Simulation summary

We ran r2SCAN+rVV10 on In3GaN3As (Pm, #6) and found that its density of states within about 0.4 eV of the Fermi energy is 0.091 states/eV per atom.
We ran PBE+D3(BJ) on Ta_Nb in NbWS4 (niobium tungsten sulfide) (R3m, #160) (1 in 4) and found that its density of states within about 0.4 eV of the Fermi energy is 0.347 states/eV per atom.
When CoNiGe2Si2 (R-3m) is calculated with PET-OMat-S (machine-learned potential), the arithmetic mean of the Voigt and Reuss shear moduli is 39.92 GPa, the Hill Young's modulus E_H is 109.4 GPa, the elastic stiffness constant C11 is 194.7 GPa, the elastic stiffness constant C12 is 109.8 GPa, the elastic stiffness constant C13 is 116.0 GPa and the elastic stiffness constant C33 is 187.1 GPa.
We ran PBEsol on neutral V_Si in HfSiC2 (Cmc21, #36) (under +1.5% of biaxial strain in the (10-10) plane (on the ordered crystal's own axes), 32-atom cell) (remark: doubtful: the cells may differ in a second way, such as a distortion that only some of them made, so their differences needn't come from the stated change) and found that its mean outward displacement of first-shell atoms from the defect site is 0.566 Å and its maximum atomic displacement in the host lattice is 1.489 Å.
We ran non-SCC DFTB (tight binding) on orthorhombic tridymite (SiO2) (C2221, #20) and found that its atomic volume is 13.9 Å³ per atom. When it is measured, the volume is 15.08 Å³/atom (diffraction).
When neutral V_Al in MoAl2 intermetallic (P4/mmm, #123) (under +0.75% of biaxial strain in the (001) plane, 48-atom cell) is calculated with r2SCAN, the density of states within about 0.4 eV of the Fermi energy is 0.465 states/eV per atom.
When the (010) facet of In3PAsSb (Cm, #8) (8.7 Å film) is calculated with r2SCAN, the ionization energy is 5.11 eV.
We ran PBEsol on neutral Mo_W in a sheet of WMo2S6 (tungsten molybdenum sulfide) (36-atom cell) and found that its vertical distance between the top and bottom atoms is 3.121 Å, its mean outward displacement of first-shell atoms from the defect site is -0.001 Å and its maximum atomic displacement in the host lattice is 0.005 Å.
When the (11-20) facet of ordered In0.5Al0.5N (P3m1, #156) (10.0 Å film) is calculated with r2SCAN, the ionization energy is 5.43 eV.
We ran PBE on SnPN3 (Amm2) and found that its lattice parameter along the a axis is 3.028 Å, its unit-cell parameter b is 5.505 Å and its unit cell dimension c is 8.463 Å.
When ordered CdSe0.5Te0.5 (Cm, #8) is calculated with PBE, the lattice parameter along the a axis is 15.03 Å, the unit-cell parameter b is 4.539 Å, the unit cell dimension c is 12.79 Å and the interaxial angle β in the conventional cell is 115.2 degrees.
We ran PBE+D3(BJ) on Se substituting for I in InVP2I2 (P-6m2) (1 in 8) and found that its substitution energy is 0.57 eV.
When C substituting for N (site 4 of 4) in Si2GeN4 (P21/m) (1 in 16) is calculated with HSE06@PBE, the calculated largest spacing between adjacent energy levels near the Fermi level is 2.432 eV, the calculated energy separation between the highest filled and lowest empty states is 1.943 eV, the total magnetic moment per cell is 1 μB and the largest atomic spin magnetic moment is 0.225 μB.
When the (100) facet of TiMoC (titanium molybdenum carbide) (I-4m2, #119) (4.2 Å film) is calculated with r2SCAN, the work function φ is 3.95 eV.
When ordered In0.5Ga0.5Se (P3m1, #156) is calculated with LDA, the atomic volume is 25.4 Å³ per atom.
We ran PBEsol on the (111) facet of bcc W (6.4 Å film) and found that its surface energy γ is 4.05 J/m^2. Measurements on W (Im-3m) find a mean surface energy of 2.9 J/m² (crystal-vapor).